{"compound": "In3Te2", "space_group": "R-3m, #166", "system": "at p = 3 GPa", "method": "r2SCAN", "volume [Å^3/atom]": 28.8}
{"compound": "CaZrPb2O6", "space_group": "F-43m, #216", "method": "SCAN", "volume [Å^3/atom]": 14.5}
{"compound": "Au7Ni", "space_group": "I4/mmm, #139", "method": "PET-OMat-S (machine-learned potential)", "volume [Å^3/atom]": 17.0}
{"compound": "Cs2PdIClBr2", "space_group": "Pm, #6", "method": "r2SCAN", "volume [Å^3/atom]": 42.9}
{"compound": "TaCo2", "space_group": "Cmmm, #65", "measured": "TaCo2 (Fd-3m): volume = 12.59 Å³/atom (diffraction)", "method": "PBEsol", "volume [Å^3/atom]": 12.3}
{"compound": "MgAlInGeO6", "space_group": "R3, #146", "method": "r2SCAN+rVV10", "volume [Å^3/atom]": 10.1}
{"compound": "NiAs-type ScTe", "space_group": "P63/mmc", "system": "-1.5% biaxial strain in the (10-10) plane", "method": "LAK", "volume [Å^3/atom]": 26.4}
{"compound": "UNi2B2C", "space_group": "I4/mmm, #139", "method": "r2SCAN", "volume [Å^3/atom]": 10.8}
{"compound": "SrPd5Ge2", "space_group": "Immm, #71", "system": "+3.6% equibiaxial strain in (001)", "method": "PET-OMat-S (machine-learned potential)", "volume [Å^3/atom]": 19.0}
{"compound": "ordered BaCu2SnSe0.5S2.5Te", "space_group": "P1, #1", "method": "PET-OMat-S+D3(BJ) (machine-learned potential)", "volume [Å^3/atom]": 25.1}
{"compound": "HgI", "space_group": "Pm-3m, #221", "system": "at p = 0.5 GPa", "measured": "HgI (I4/mmm) at ambient pressure: volume = 35.39 Å³/atom (diffraction)", "method": "rev-vdW-DF2", "volume [Å^3/atom]": 30.3}
{"compound": "CuHg2GaSe3S", "space_group": "P1, #1", "method": "MACE-MPA-0 (machine-learned potential)", "volume [Å^3/atom]": 25.6}
{"compound": "USb", "space_group": "Fm-3m", "measured": "volume = 29.45 Å³/atom (diffraction)", "method": "PBEsol", "volume [Å^3/atom]": 28.3}
{"compound": "Sc3Cu4Si4", "space_group": "Immm, #71", "method": "PET-OMat-S (machine-learned potential)", "volume [Å^3/atom]": 15.1}
{"compound": "ordered Nb2In0.5Ga0.5C", "space_group": "P-6m2, #187", "method": "PBEsol", "volume [Å^3/atom]": 14.8}
{"compound": "HfTaNbWSi2", "space_group": "Cm, #8", "method": "PBEsol", "volume [Å^3/atom]": 16.0}
{"compound": "Mn3CoPtNi", "space_group": "P4mm", "method": "SevenNet-l3i5 (machine-learned potential)", "volume [Å^3/atom]": 13.2}
{"compound": "D022 VAl3", "space_group": "I4/mmm, #139", "method": "MACE-MPA-0 (machine-learned potential)", "volume [Å^3/atom]": 14.2}
{"compound": "Si-III", "system": "-3% strain applied along the [110] axis", "measured": "unstrained Si (Ia-3): volume = 18.26 Å³/atom (diffraction)", "method": "PET-OMAD-S (machine-learned potential)", "volume [Å^3/atom]": 17.7}
{"compound": "C4H20B4Cl2N2O6", "space_group": "P-1, #2", "system": "at p = 0.5 GPa", "method": "rVV10", "volume [Å^3/atom]": 9.1}
{"compound": "Ca8Co", "space_group": "Fm-3m, #225", "system": "+1.5% strain applied along the [110] axis", "method": "HSE12s", "volume [Å^3/atom]": 39.5}
{"compound": "CSe2", "space_group": "P42/mnm, #136", "system": "at p = 3 GPa", "method": "PET-MAD-S 1.6+D3(BJ) (machine-learned potential)", "volume [Å^3/atom]": 23.8}
{"compound": "FePd6Cu", "space_group": "P4/mmm", "method": "PET-OMat-S (machine-learned potential)", "volume [Å^3/atom]": 14.6}
{"compound": "SnSi2O6", "space_group": "C222, #21", "system": "+2.4% equibiaxial strain in (001)", "method": "rigid-ion Morse (force field)", "volume [Å^3/atom]": 17.0}
{"compound": "WS2", "space_group": "P-6m2, #187", "system": "at p = 1.5 GPa", "measured": "WS2 (R3m) at ambient pressure: volume = 17.74 Å³/atom (diffraction)", "method": "r2SCAN+rVV10", "volume [Å^3/atom]": 19.1}
{"compound": "Ir5CoAl4", "space_group": "P4/mmm, #123", "method": "PBEsol", "volume [Å^3/atom]": 13.2}
{"compound": "C6H2Ga2Cl2O4", "space_group": "P-1, #2", "system": "+1.6% strain applied along the [100] axis", "method": "HSE06+D3", "volume [Å^3/atom]": 13.4}
{"compound": "Cu2SnSiF12", "space_group": "P-1", "method": "SevenNet-0 (machine-learned potential)", "volume [Å^3/atom]": 13.0}
{"compound": "C14H10In2Cl4O4", "space_group": "P-1", "method": "r2SCAN+D3(BJ)", "volume [Å^3/atom]": 12.9}
{"compound": "Sn3S", "space_group": "Pmm2, #25", "method": "PBEsol", "volume [Å^3/atom]": 26.1}
{"compound": "SrIn", "space_group": "Pm-3m", "method": "r2SCAN", "volume [Å^3/atom]": 33.5}
{"compound": "HfNbPtS6", "space_group": "P3m1, #156", "system": "+2% strain applied along the [11-20] axis", "method": "r2SCAN+D3(BJ)", "volume [Å^3/atom]": 20.3}